Computed values

crystal  space group  case  method  remark  result  experimental value
cubic AsB  #216  -  GGA-PBEsol  -  direction-averaged lattice contribution to the thermal conductivity at 300 K 1249 W m-1 K-1; lattice thermal conductivity (κ_xx + κ_yy + κ_zz)/3 at 300 K with one isotope per element 1440 W m-1 K-1  thermal conductivity = 1200 W/(m K) (300 K)
rutile MgF2  P42/mnm  -  PET-MAD-S 1.6 (machine-learned potential)  -  direction-averaged lattice contribution to the thermal conductivity at 300 K 22.34 W m-1 K-1; κ_lat ⊥ c at 300 K 18.52 W m-1 K-1; κ_L along the c axis at 300 K 29.98 W m-1 K-1; lattice thermal conductivity (κ_xx + κ_yy + κ_zz)/3 at 300 K with one isotope per element 22.70 W m-1 K-1  thermal conductivity = 15 W/(m K) (293 K), thermal conductivity = 21 W/(m K) (single crystal, in the basal plane), thermal conductivity = 30 W/(m K) (single crystal, along c)
zinc blende BeTe  -  at p = 1 GPa  GGA-PBEsol  -  direction-averaged lattice contribution to the thermal conductivity at 300 K 91.27 W m-1 K-1; lattice thermal conductivity (κ_xx + κ_yy + κ_zz)/3 at 300 K with one isotope per element 185.5 W m-1 K-1  -
B2AsSb  P-4m2  at 8 GPa  PET-OMat-S (machine-learned potential)  -  direction-averaged lattice contribution to the thermal conductivity at 300 K 307.4 W m-1 K-1; κ_lat ⊥ c at 300 K 346.1 W m-1 K-1; κ_L along the c axis at 300 K 229.9 W m-1 K-1; lattice thermal conductivity (κ_xx + κ_yy + κ_zz)/3 at 300 K with one isotope per element 381.3 W m-1 K-1  -
2H-MoSSe  -  (0001)-plane biaxial strain: +2%  PET-MAD-S 1.6+D3(BJ) (machine-learned potential)  -  direction-averaged lattice contribution to the thermal conductivity at 300 K 37.46 W m-1 K-1; κ_lat ⊥ c at 300 K 55.20 W m-1 K-1; κ_L along the c axis at 300 K 1.980 W m-1 K-1; lattice thermal conductivity (κ_xx + κ_yy + κ_zz)/3 at 300 K with one isotope per element 42.30 W m-1 K-1  -
zinc blende CdS  #216  +2.4% axial strain in the [111] direction  PET-OMat-S+D3(BJ) (machine-learned potential)  -  direction-averaged lattice contribution to the thermal conductivity at 300 K 15.78 W m-1 K-1; κ_lat ⊥ c at 300 K 14.91 W m-1 K-1; κ_L along the c axis at 300 K 17.50 W m-1 K-1; lattice thermal conductivity (κ_xx + κ_yy + κ_zz)/3 at 300 K with one isotope per element 16.65 W m-1 K-1  unstrained CdS (P63mc): thermal conductivity = 20 W/(m K) (283 K, handbook value); unstrained CdS (greenockite, P63mc): thermal conductivity = 14 W/(m K) (in the basal plane), thermal conductivity = 16 W/(m K) (along c)
SeZn  -  -  GGA-PBEsol  -  direction-averaged lattice contribution to the thermal conductivity at 300 K 19.70 W m-1 K-1; lattice thermal conductivity (κ_xx + κ_yy + κ_zz)/3 at 300 K with one isotope per element 20.73 W m-1 K-1  thermal conductivity = 19 W/(m K) (300 K)
α-B  -  (0001)-plane biaxial strain: -2%  PET-OMat-S (machine-learned potential)  -  direction-averaged lattice contribution to the thermal conductivity at 300 K 139.3 W m-1 K-1; κ_lat ⊥ c at 300 K 121.1 W m-1 K-1; κ_L along the c axis at 300 K 175.8 W m-1 K-1; lattice thermal conductivity (κ_xx + κ_yy + κ_zz)/3 at 300 K with one isotope per element 166.7 W m-1 K-1  unstrained B (phase not stated): thermal conductivity = 27 W/(m K) (crystalline), thermal conductivity = 27.7 W/(m K) (300 K), thermal conductivity = 27.6 W/(m K) (300 K)
diamond (C)  -  at p = 4 GPa  PET-OMat-S (machine-learned potential)  -  direction-averaged lattice contribution to the thermal conductivity at 300 K 2266 W m-1 K-1; lattice thermal conductivity (κ_xx + κ_yy + κ_zz)/3 at 300 K with one isotope per element 3182 W m-1 K-1  C (diamond, Fd-3m) at ambient pressure: thermal conductivity = 2000 W/(m K) (type I)
2H-AlP  -  -  PET-MAD-S 1.6+D3(BJ) (machine-learned potential)  -  direction-averaged lattice contribution to the thermal conductivity at 300 K 121.2 W m-1 K-1; κ_lat ⊥ c at 300 K 122.5 W m-1 K-1; κ_L along the c axis at 300 K 118.7 W m-1 K-1; lattice thermal conductivity (κ_xx + κ_yy + κ_zz)/3 at 300 K with one isotope per element 121.2 W m-1 K-1  AlP (sphalerite, F-43m): thermal conductivity = 92 W/(m K) (300 K); AlP (zincblende, F-43m): thermal conductivity = 0.9 W/(cm K), or 90 W/(m K)
CaSe  #194  -  PET-MAD-S 1.6 (machine-learned potential)  -  direction-averaged lattice contribution to the thermal conductivity at 300 K 12.43 W m-1 K-1; κ_lat ⊥ c at 300 K 8.805 W m-1 K-1; κ_L along the c axis at 300 K 19.68 W m-1 K-1; lattice thermal conductivity (κ_xx + κ_yy + κ_zz)/3 at 300 K with one isotope per element 12.87 W m-1 K-1  -
zinc blende CdSe  -  (111)-plane biaxial strain: +1.6%  PET-MAD-S 1.6+D3(BJ) (machine-learned potential)  -  direction-averaged lattice contribution to the thermal conductivity at 300 K 9.661 W m-1 K-1; κ_lat ⊥ c at 300 K 9.836 W m-1 K-1; κ_L along the c axis at 300 K 9.311 W m-1 K-1; lattice thermal conductivity (κ_xx + κ_yy + κ_zz)/3 at 300 K with one isotope per element 9.967 W m-1 K-1  unstrained CdSe (hexagonal, P63mc): thermal conductivity = 6.9 W/(m K) (single crystal, along c); unstrained CdSe (hexagonal, point group 6mm, P63mc): thermal conductivity = 6.2 W/(m K) (single crystal, in the basal plane, 293 K); unstrained CdSe (wurtzite, P63mc): thermal conductivity = 0.09 W/(cm K), or 9 W/(m K) (300 K)
BaMg2P2  #164  -  PET-OMat-S+D3(BJ) (machine-learned potential)  -  direction-averaged lattice contribution to the thermal conductivity at 300 K 6.439 W m-1 K-1; κ_lat ⊥ c at 300 K 6.905 W m-1 K-1; κ_L along the c axis at 300 K 5.508 W m-1 K-1; lattice thermal conductivity (κ_xx + κ_yy + κ_zz)/3 at 300 K with one isotope per element 6.532 W m-1 K-1  -
lonsdaleite Si  -  at p = 8 GPa  PET-OMat-S (machine-learned potential)  -  direction-averaged lattice contribution to the thermal conductivity at 300 K 112.5 W m-1 K-1; κ_lat ⊥ c at 300 K 113.8 W m-1 K-1; κ_L along the c axis at 300 K 109.8 W m-1 K-1; lattice thermal conductivity (κ_xx + κ_yy + κ_zz)/3 at 300 K with one isotope per element 120.3 W m-1 K-1  Si (Fd-3m) at ambient pressure: thermal conductivity = 150 W/(m K) (bulk), thermal conductivity = 145 W/(m K); Si (fcc, Fd-3m) at ambient pressure: thermal conductivity = 148 W/(m K) (298 K)
Al4MgO8Zn  #216  -  PET-OMAD-S (machine-learned potential)  -  direction-averaged lattice contribution to the thermal conductivity at 300 K 22.83 W m-1 K-1; lattice thermal conductivity (κ_xx + κ_yy + κ_zz)/3 at 300 K with one isotope per element 23.57 W m-1 K-1  -
ilmenite MgO3Sn  -  -  PET-OMat-S (machine-learned potential)  -  direction-averaged lattice contribution to the thermal conductivity at 300 K 9.977 W m-1 K-1; κ_lat ⊥ c at 300 K 10.41 W m-1 K-1; κ_L along the c axis at 300 K 9.103 W m-1 K-1; lattice thermal conductivity (κ_xx + κ_yy + κ_zz)/3 at 300 K with one isotope per element 10.19 W m-1 K-1  MgO3Sn (phase not stated): thermal conductivity = 0.0761 W/(cm K) (317.3 K, bulk density 5.18 g/cm3, water absorption 0.26%)
wurtzite GaN  P63mc  -0.75% biaxial strain in the (0001) plane  PET-OMAD-S (machine-learned potential)  -  direction-averaged lattice contribution to the thermal conductivity at 300 K 220.7 W m-1 K-1; κ_lat ⊥ c at 300 K 222.8 W m-1 K-1; κ_L along the c axis at 300 K 216.5 W m-1 K-1; lattice thermal conductivity (κ_xx + κ_yy + κ_zz)/3 at 300 K with one isotope per element 290.5 W m-1 K-1  GaN (P63mc): thermal conductivity = 220 W/(m K) (n-type), thermal conductivity = 2 W/(cm K) (single crystal, 1e+18 carriers per cm³, in the basal plane, 298 K, n-type, laser flash), thermal conductivity = 2 W/(cm K) (single crystal, 1e+18 carriers per cm³, along c, 298 K, n-type, laser flash)
c-BP  -  -  GGA-PBEsol  -  direction-averaged lattice contribution to the thermal conductivity at 300 K 517.3 W m-1 K-1; lattice thermal conductivity (κ_xx + κ_yy + κ_zz)/3 at 300 K with one isotope per element 579.1 W m-1 K-1  thermal conductivity = 500 W/(m K) (cubic, 298 K)
ordered AlP0.5Sb0.5  #115  at p = 4 GPa  PET-OMAD-S+D3(BJ) (machine-learned potential)  -  direction-averaged lattice contribution to the thermal conductivity at 300 K 22.16 W m-1 K-1; κ_lat ⊥ c at 300 K 23.88 W m-1 K-1; κ_L along the c axis at 300 K 18.73 W m-1 K-1; lattice thermal conductivity (κ_xx + κ_yy + κ_zz)/3 at 300 K with one isotope per element 22.43 W m-1 K-1  -
w-BN  P63mc  -  PET-OMAD-S (machine-learned potential)  -  direction-averaged lattice contribution to the thermal conductivity at 300 K 676.5 W m-1 K-1; κ_lat ⊥ c at 300 K 693.8 W m-1 K-1; κ_L along the c axis at 300 K 641.8 W m-1 K-1; lattice thermal conductivity (κ_xx + κ_yy + κ_zz)/3 at 300 K with one isotope per element 1187 W m-1 K-1  BN (cubic, F-43m): thermal conductivity = 6 W/(cm K) (polycrystal); BN (hexagonal (α-BN), P63/mmc): thermal conductivity = 2.9 W/(m K) (along c); BN (hexagonal, P63/mmc): thermal conductivity = 400 W/(m K) (in the basal plane, 298 K, bulk, approximate)
rock salt ClLi  -  at p = 6 GPa  GGA-PBEsol  doubtful  direction-averaged lattice contribution to the thermal conductivity at 300 K 11.63 W m-1 K-1; lattice thermal conductivity (κ_xx + κ_yy + κ_zz)/3 at 300 K with one isotope per element 12.18 W m-1 K-1  -
GaP  -  (001)-plane biaxial strain: +1.6%  PET-OMAD-S (machine-learned potential)  -  direction-averaged lattice contribution to the thermal conductivity at 300 K 93.31 W m-1 K-1; κ_lat ⊥ c at 300 K 95.00 W m-1 K-1; κ_L along the c axis at 300 K 89.92 W m-1 K-1; lattice thermal conductivity (κ_xx + κ_yy + κ_zz)/3 at 300 K with one isotope per element 102.9 W m-1 K-1  unstrained GaP (F-43m): thermal conductivity = 77 W/(m K) (300 K, handbook value); unstrained GaP (cubic, F-43m): thermal conductivity = 0.77 W/(cm K) (300 K)
CaP2Zn2  #164  -  PET-OMat-S (machine-learned potential)  -  direction-averaged lattice contribution to the thermal conductivity at 300 K 4.945 W m-1 K-1; κ_lat ⊥ c at 300 K 5.366 W m-1 K-1; κ_L along the c axis at 300 K 4.103 W m-1 K-1; lattice thermal conductivity (κ_xx + κ_yy + κ_zz)/3 at 300 K with one isotope per element 5.082 W m-1 K-1  thermal conductivity = 3.3 W/(m K) (295 K, experimental lattice thermal conductivity)
InP  -  -  GGA-PBEsol  -  direction-averaged lattice contribution to the thermal conductivity at 300 K 64.30 W m-1 K-1; lattice thermal conductivity (κ_xx + κ_yy + κ_zz)/3 at 300 K with one isotope per element 64.98 W m-1 K-1  thermal conductivity = 68 W/(m K) (300 K, handbook value)